LAK run on monoclinic ordered Y₃Al₀.₅Ga₀.₅Se₂ (#12) (remark: doubtful: it includes the strain energy of another functional's geometry) finished: formation energy = -1.46 eV per atom
PBE0 run on rhombohedral RbMgN₃O₆ (#146), lattice fixed to that of CsMgN₃O₆ finished: calculated band gap = 5.48 eV
rVV10 run on Sn3SSe5 (R3) finished: volume = 26.5 Å³ per atom
r²SCAN run on rhombohedral ScAgSeTe (#166), lattice fixed to that of YAgSeTe finished: calculated band gap = 1.14 eV
GGA-PBEsol run on orthorhombic HHgOF (#62) finished: formation energy = -1.02 eV per atom
r²SCAN run on orthorhombic HfIr (#51) finished: density of states within about 0.2 eV of the Fermi level = 0.540 states/eV per atom, mean Fermi velocity = 5.899 10⁵ m/s
PET-OMAD-S (machine-learned potential) run on tetragonal SrAuGe₃ (#107) finished: shear modulus (Hill average) = 23.38 GPa, Young's modulus (Hill average) = 63.09 GPa, elastic constant C11 = 94.03 GPa, elastic constant C12 = 60.95 GPa, elastic constant C13 = 54.61 GPa, elastic constant C33 = 97.76 GPa
GGA-PBEsol run on tetragonal ordered Mg₀.₅Cd₀.₅SnP₂ (#82) finished: longitudinal speed of sound in a polycrystal = 4.900 km/s, transverse speed of sound in a polycrystal = 2.585 km/s, elastic Debye temperature = 294.6 K
r²SCANh run on K2LiGaF6 (Fm-3m) finished: calculated band gap = 8.64 eV
r²SCAN run on tetragonal AgHg₂GaSe₄ (#121) finished: density = 6.837 g/cm³, mean distance to the nearest neighbour = 2.517 Å, lattice constant a = 6.093 Å, lattice constant c = 11.71 Å, mean distance from the Ga site to its 4 nearest neighbours = 2.425 Å
r²SCAN run on Cs2ZrBr5I (I4mm), -1.6% biaxial strain in the (100) plane finished: lattice constant c = 10.97 Å, density = 4.296 g/cm³, mean distance to the nearest neighbour = 2.940 Å, shortest distance from I to its first shell of neighbours = 2.885 Å, longest distance from I to its first shell of neighbours = 2.885 Å, strain normal to the (100) plane = 1.234 %
HSE run on tetragonal ordered Mg₀.₅Zn₀.₅O (#115), (001) in-plane biaxial strain of +1% finished: calculated band gap = 3.46 eV [measured: Mg0.5Zn0.5O (alloy, P63mc): band gap = 4.5 eV (film)]
CHGNet 0.3.0 (machine-learned potential) run on CdHg5Te6 (P3m1), -1.6% uniaxial strain along [0001] finished: volume = 36.8 Å³ per atom
r²SCAN run on Rh6GaSn (Cmmm) finished: calculated band gap = 0.00 eV
GGA-PBEsol run on rhombohedral HgHfCl₆ (#148), [0001] axis strained uniaxially by +4.5% finished: lowest optical phonon at the zone centre (negative if imaginary) = 44.21 cm⁻¹, mean electronic relative permittivity = 4.616, long-wavelength refractive index (mean over directions) = 2.148, birefringence (extraordinary less ordinary index) = 0.105
LDA run on rhombohedral ordered AlP₀.₅As₀.₅ (#160), (0001) in-plane biaxial strain of +1.5% finished: calculated band gap = 1.33 eV
GGA-PBEsol run on Au2Al (Cmc21) finished: volume = 16.9 Å³ per atom
r²SCAN run on Mg2NbAg3 (P4/mmm) finished: formation energy = 0.01 eV per atom
EAM (force field) run on Ag5Cu3 (P4/mmm) finished: volume = 15.1 Å³ per atom
r²SCAN run on hexagonal Ti₆BAs₂ (#189) finished: volume = 14.8 Å³ per atom
LDA run on orthorhombic ordered In₀.₅Al₀.₅P₀.₅As₀.₅ (#25), [001] axis strained uniaxially by -0.75% finished: calculated band gap = 0.89 eV
GGA-PBEsol run on hexagonal TiNb₂AlC₂ (#194) finished: bulk modulus = 202 GPa
GGA-PBEsol run on tetragonal NiPtAl₂ (#123), +1.6% strain along [001], no Poisson relaxation finished: lowest optical phonon at the zone centre (negative if imaginary) = 97.47 cm⁻¹
r²SCAN run on orthorhombic ordered LiGe₀.₅Si₀.₅S₂ (#42) finished: lowest optical phonon at the zone centre (negative if imaginary) = 59.14 cm⁻¹, mean electronic relative permittivity = 6.046, long-wavelength refractive index (mean over directions) = 2.459
r²SCAN run on tetragonal TiIrRhIn (#119), (001) in-plane biaxial strain of +1% finished: lowest optical phonon at the zone centre (negative if imaginary) = 135.3 cm⁻¹
HSE run on orthorhombic Gd₂CoIr₅Pt₄ (#71) (remark: doubtful: the cell isn't fully relaxed) finished: volume = 17.4 Å³ per atom
HSE12 run on monoclinic SnSi₄C₃Ge₂ (#8) (remark: doubtful) finished: calculated band gap = 0.23 eV
r²SCAN run on monoclinic Fe₅Ga (#12), [010] axis strained uniaxially by +2.4% finished: volume = 12.1 Å³ per atom
GGA-PBEsol run on orthorhombic Nb₅Zn (#65) finished: density of states within about 0.4 eV of the Fermi level = 0.961 states/eV per atom, shear modulus (Hill average) = 54.20 GPa, Young's modulus (Hill average) = 147.3 GPa, highest zone-centre vibration of the computed cell = 236.2 cm⁻¹, Poisson's ratio (Hill average) = 0.359, longitudinal speed of sound in a polycrystal = 5.330 km/s
HSE run on Pb3SSe2 (P-3m1) finished: calculated smallest direct gap = 0.797 eV
GAM run on gamma-TiCu (P4/nmm), +1.2% biaxial strain in the (100) plane finished: volume = 15.0 Å³ per atom [measured: unstrained TiCu (P4/nmm): volume = 14.22 Å³/atom (diffraction)]
GGA-PBEsol run on monoclinic WMo₂C₃ (#8) finished: volume = 10.2 Å³ per atom